DFT results

With r2SCAN+rVV10, we obtain for Ga₃IrTeS₂ (#8) a cell volume per atom of 20 Å³ per atom.
Calculations on In₃Se₃Br (#156) with an optimally tuned hybrid (PBE-based, with a spin-orbit correction) yield a theoretical Eg^dir − Eg (optimally tuned hybrid) of 0.01 eV.
With DFT-r2SCAN, we obtain for CdTiO₃ (#62) a theoretical Kane energy EP of the lowest direct interband transition of 0.00 eV.
With DFT-r2SCAN, we obtain for Tl₂CaO₄ (#36) (without spin polarization) a cell volume per atom of 14 Å³ per atom. In experiments on Tl2CaO4 (Cmcm), the volume is 13.72 Å³/atom (diffraction).
With DFT-PBEsol, we obtain for beta′-AgZn (#221) a λ⟨ω²⟩ of 56 meV² and a logarithmically averaged phonon energy ħω_log of 9.1 meV.
With the Bethe-Salpeter equation (on r2SCAN's bands), we obtain for Lu₂O₂S (#164) a BSE binding energy of the lowest singlet exciton of 0.232 eV.
Calculations on K₂CuAs (#63) with r2SCAN, of the electrons alone yield a n of 2.434.
With r2SCAN, of the electrons alone, at long wavelengths, we obtain for 2H-NaTaS₂ an optical anisotropy Δn of 1.230.
Calculations on ThAuSi (P-6m2) with DFT-r2SCAN yield a ρ(300 K) of 111 uOhm cm.
With DFT-r2SCAN, we obtain for YPd2Be2 (I4/mmm) a crystallographic density Dx of 7.04 g/cc, an E_coh per atom of 4.58 eV per atom and a DOS at the Fermi level of 0.464 per eV per atom.
With Boltzmann equation in r2SCAN, we obtain for Lu₂PtO₄ (#64) (temperature: 300) an isotropic average of the lattice thermal conductivity at 300 K at the r2SCAN level of 17.2 W m-1 K-1, a lowest directional κL at 300 K (r2SCAN, phonon BTE) of 8.26 W m-1 K-1, a max/min LTC anisotropy at 300 K (DFT-r2SCAN + BTE) of 2.72, an average frequency-normalised phonon linewidth at 300 K (Boltzmann transport, r2SCAN) of 1.1 % and a Wigner coherence term as a fraction of the total lattice thermal conductivity at 300 K (r2SCAN, Boltzmann transport) of 2 %.
With PBEsol, fully quasi-harmonic, we obtain for Sr₂PdPtP₂ (#44) a mean linear thermal expansion coefficient at 300 K (full QHA, PBEsol) of 12.4 10⁻⁶/K.